First-principles data

Q: What does rVV10 give for Au2RuBr6 (space group R-3) (remark: doubtful; without LO-TO splitting)?
A: The top optical phonon is 215 cm⁻¹.

Task: estimate the PBEsol result for InN (space group F-43m).
Answer: volume 16 Å³ per atom
In the lab, InN (P63mc) shows a volume of 15.39 Å³/atom (diffraction).

Q: What does WC give for Si2S3O (space group C2) (+3% biaxial strain in the (010) plane)?
A: The theoretical band gap is 3.2 eV.

Q: What does GFN1-xTB (tight binding) give for Ga2AlBAs4 (space group R3m)?
A: The bulk modulus is 75 GPa.

Task: estimate the PET-MAD-S 1.6 (machine-learned potential) result for calcite-type zinc carbonate.
Answer: mean lattice thermal conductivity at 300 K 4.678 W/(m K), lattice thermal conductivity across the c axis at 300 K 4.518 W/(m K), lattice thermal conductivity along the c axis at 300 K 5.000 W/(m K) and mean lattice thermal conductivity at 300 K with a single isotope of each element 4.749 W/(m K)
Experiment gives it a thermal conductivity of 2.56 W/(m K) (smithsonite, 298 K), a thermal conductivity of 3.43 W/(m K) (polycrystal, 97% dense, 308 K, steady state) and a thermal conductivity of 3.31 W/(m K) (polycrystal, 99% dense, 308 K, measured on a machined disk).

Q: What does HSE06 give for In3Al2P3As2 (space group R3m)?
A: The lattice constant a is 4.107 Å, the lattice constant c is 50.45 Å, the density is 4.334 g/cm³, the mean distance to the nearest neighbour is 2.484 Å, the shortest distance from In to its first shell of neighbours is 2.532 Å and the longest distance from In to its first shell of neighbours is 2.626 Å.

Q: What does BEEF-vdW give for rutile (titania)?
A: The volume is 11 Å³ per atom.
When it is measured, the volume is 10.40 Å³/atom (diffraction).

Task: estimate the MGGAC result for barium scandium ruthenium oxide (Ba2ScRuO6) (space group Fm-3m) (remark: not the ground state).
Answer: largest spin moment on one atom 2.114 μB
In the lab, Ba2ScRuO6 (Fm-3m) shows an ordered moment of 2.04 μB (for Ru, 3 K, neutron powder diffraction).

Q: What does PBEsol give for yttrium scandium sulfide (YSc3S8) (space group P1)?
A: The energy of formation is -1.7 eV per atom.

Task: estimate the r²SCAN result for Mo3Ta2C2N3 (space group P3m1).
Answer: volume 11 Å³ per atom

Q: What does PBEsol give for tin(IV) sulfide (space group Fd-3m) (remark: doubtful)?
A: The static permittivity is 14.
In experiments on SnS2 (P-3m1), the static permittivity is 17.8 (in the basal plane, infrared reflectivity).

Task: estimate the PBEsol result for ZrNbSe4 (space group I-4m2) (-1.5% uniaxial strain along [001]).
Answer: energy relative to the unstrained cell 1.123 meV/atom and uniaxial stress, positive in tension -1.119 GPa

Q: What does DD-r2SCANH give for Pb2Sn2Se2STe (space group Cm) (+3% biaxial strain in the (001) plane, other dimensions held)?
A: The theoretical band gap is 0.9 eV.

Q: What does r²SCAN give for ruthenium platinum phosphide (RuPtP) (space group F-43m)?
A: The elastic constant C44 is 54.77 GPa, the Poisson's ratio (Hill average) is 0.334, the longitudinal speed of sound in a polycrystal is 5.518 km/s, the transverse speed of sound in a polycrystal is 2.758 km/s and the elastic Debye temperature is 378.4 K.

Q: What does rigid-ion Morse (force field) give for rutile GeO2 (space group P42/mnm) (remark: without LO-TO splitting)?
A: The top optical phonon is 974 cm⁻¹.
Experimentally, it has a highest zone-centre phonon of 870 cm⁻¹ (rutile, B2g Raman).

Task: estimate the LDA result for gallium aluminum phosphide (GaAl2P3) (space group Immm).
Answer: volume 16 Å³ per atom

Task: estimate the optPBE-vdW result for intermetallic Nb2Pd (space group I4/mcm).
Answer: lowest optical phonon at the zone centre (negative if imaginary) 76.04 cm⁻¹

Q: What does LDA (VWN) give for titanium palladium silicide (TiPdSi) (space group P-6m2) (on the lattice of ScPdSi)?
A: The theoretical band gap is 0.0 eV.

Task: estimate the LDA result for Cu3Sn (space group I4/mmm).
Answer: volume 13 Å³ per atom
Experiment gives Cu3Sn (Cmcm) a volume of 14.28 Å³/atom (293 K, diffraction).

Task: estimate the r²SCAN result for intermetallic Au3Pd2In (space group P-6m2) (remark: doubtful: it includes the strain energy of another functional's geometry).
Answer: energy of formation -0.1 eV per atom

Q: What does HISS give for CdMg3ZnS2Te3 (space group Cm) (-2.4% biaxial strain in the (001) plane, other dimensions held)?
A: The theoretical smallest direct gap is 2.688 eV.

Task: estimate the HSE06 result for Ta4Al3 (space group P6/mmm).
Answer: volume 17 Å³ per atom

Q: What does PBEsol give for LiBeZrAu (space group F-43m)?
A: The mean electron mass is 0.96 electron masses.

Q: What does HSE06+D3(BJ) give for ordered Si0.75Ge0.25S (space group Cm)?
A: The theoretical band gap is 0.6 eV.

Task: estimate the HISS result for zinc aluminate (space group Cmcm) (remark: without LO-TO splitting).
Answer: top optical phonon 803 cm⁻¹
Measurements on ZnAl2O4 (Fd-3m) find a highest zone-centre phonon of 758 cm⁻¹ (single crystal, Raman).

Task: estimate the HISS result for barium titanium manganese oxide (Ba2TiMnO6) (space group Fm-3m) (on the lattice of Ba2ZrMnO6).
Answer: largest spin moment on one atom 2.944 μB

Q: What does PET-OMat-S (machine-learned potential) give for intermetallic AgPdGa (space group P-6m2) (remark: without LO-TO splitting)?
A: The top optical phonon is 203 cm⁻¹.

Q: What does PBEsol give for scandium nickel arsenide (Sc2NiAs) (space group Amm2) (-1% biaxial strain in the (001) plane)?
A: The density of states within about 0.2 eV of the Fermi level is 0.668 states/eV per atom, the mean Fermi velocity is 2.639 10⁵ m/s, the energy relative to the unstrained cell is 2.361 meV/atom and the mean in-plane stress, positive in tension is -2.222 GPa.

Q: What does r²SCAN give for Li2HfZn3 (space group P4/mmm)?
A: The lattice constant a is 3.076 Å, the lattice constant c is 9.757 Å, the density is 6.990 g/cm³, the mean distance to the nearest neighbour is 2.675 Å and the mean distance from Zn to its 8 nearest neighbours is 2.719 Å.

Q: What does SCAN+rVV10 give for ordered Cs1.5K0.5S (space group P-4m2)?
A: The volume is 42 Å³ per atom.

Task: estimate the HSE06 result for Hg4SnSe2Te3 (space group R3m).
Answer: volume 27 Å³ per atom

Q: What does MACE-MPA-0 (machine-learned potential) give for CsRbHOCl (space group P1) (+1.5% biaxial strain in the (001) plane, other dimensions held)?
A: The lowest optical phonon at the zone centre (negative if imaginary) is 34.91 cm⁻¹.